Calculations on Pb4CoCuAg2N2 (I4/mmm) with r2SCAN+rVV10 yield a calculated band gap of 0.00 eV. Calculations on CsCu2BiCl6 (R-3) (1 GPa) with DD-RSH-CAM yield a calculated band gap of 5.52 eV. Calculations on In2N (R-3m) with HSEsol yield a calculated band gap of 0.00 eV. Calculations on wurtzite SiGe (P63mc) with DFT-HSE06 yield a calculated band gap of 1.01 eV. Experimentally, Si0.5Ge0.5 (alloy, amorphous) has an optical gap of 1.43 eV (film, hydrogenated a-Si,Ge:H, about 50 at.% Ge, magnetron sputtered, Tauc plot). Calculations on NaAu3SnTe4 (P-43m) with AM05+SOC yield a calculated band gap of 0.00 eV. Calculations on Mo3GeSi2 (P4/mmm) with DFT-HSE06 yield a calculated band gap of 0.00 eV. With r2SCAN+D3(BJ)+SOC, we obtain for IrB2 (Pmmn) a calculated band gap of 0.00 eV. Calculations on PbZnSeTe (R3m) with BEEF-vdW yield a calculated band gap of 0.81 eV. Calculations on BaMg2N2 (P-3m1) with HSEsol yield a calculated band gap of 1.87 eV. With DFT-HSE06, we obtain for Fe2Al3Ga (C2) (-1% biaxial strain in the (001) plane) a calculated band gap of 0.64 eV. Calculations on RbK3Zn2Se4 (Cm) with r2SCAN+rVV10+SOC yield a calculated band gap of 2.65 eV. Calculations on Co2Ni4In2BC (I4/mmm) with DFT-r2SCAN yield a calculated band gap of 0.00 eV. With TPSSh, we obtain for LiNbO3-type ZnTiO3 (R3c) a calculated band gap of 3.94 eV. In experiments on ZnTiO3 (R-3), the band gap is 3.06 eV. Calculations on Sr2Ta2O7 (C2/m) with DFT-HSE06 yield a calculated band gap of 6.15 eV. As measured, Sr2Ta2O7 (Cmcm) has a band gap of 4.6 eV. With DFT-HSE06, we obtain for C40 CrSi2 (P6222) (-1.5% biaxial (0001) strain at constant perpendicular cell length) a calculated band gap of 1.43 eV. Experiment gives unstrained CrSi2 (P6222) a band gap of 0.36 eV (single crystal, indirect, optical). With DFT-r2SCAN, we obtain for RhCu2Sn (C2/m) a calculated band gap of 0.00 eV. Calculations on Hf4Nb3 (I4/mmm) with DFT-HSE06 yield a calculated band gap of 0.00 eV. With HSE12, we obtain for ordered Mg0.25Cd0.75O (P-43m) (under uniaxial strain of -0.75% in the [110] direction) a calculated band gap of 2.26 eV. With DD-r2SCANH, we obtain for In2AlGaS4 (Cm) ((010) biaxial strain, ε = +1%) a calculated band gap of 1.94 eV. Calculations on Bi2SSe2 (C2/m) with evGW0@r2SCAN yield a calculated band gap of 1.53 eV. With HISS, we obtain for Hf2ZnAl3 (R-3m) a calculated band gap of 0.00 eV. With DFT (LDA), we obtain for RhNiHg2 (P4/mmm) a calculated band gap of 0.00 eV. With optB88-vdW, we obtain for AgInTe2 (I-42d) a calculated band gap of 0.00 eV. Measurements on AgInTe2 (I-42d) find a band gap of 1.0 eV (bulk). With PBEsol+DMFT, we obtain for L12 CrNi3 (Pm-3m) (under uniaxial strain of -1% in the [001] direction) a calculated band gap of 0.00 eV. Calculations on ferruccite (NaBF4) (Cmcm) (3 GPa) with DFT-HSE06 yield a calculated band gap of 10.75 eV. Calculations on Sn2Ge2SSe3 (R3m) (+1.5% uniaxial strain along [11-20]) with vdW-DF-cx yield a calculated band gap of 0.18 eV. With DFT (LDA), we obtain for LaZnAuAg (R3m) a calculated band gap of 0.00 eV. Calculations on rhombohedral CdSnO3 (under uniaxial strain of +0.75% in the [11-20] direction) with GW (G0W0 from PBE) yield a calculated band gap of 2.27 eV. In experiments on unstrained CdSnO3 (ilmenite, R-3), the band gap is 3.07 eV. Calculations on K2GaH5 (P4/mmm) (in the K2AlH5 lattice) with DFT-r2SCAN yield a calculated band gap of 1.53 eV. With DFT-HSE06, we obtain for NbW4VC6 (P-6m2) a calculated band gap of 0.00 eV. Calculations on HfZrGe2O8 (Cm) with DFT-r2SCAN yield a calculated band gap of 4.35 eV. With DFT-HSE06, we obtain for Mg8SeSTe6 (Pm) (under uniaxial strain of +1% in the [010] direction) a calculated band gap of 3.29 eV.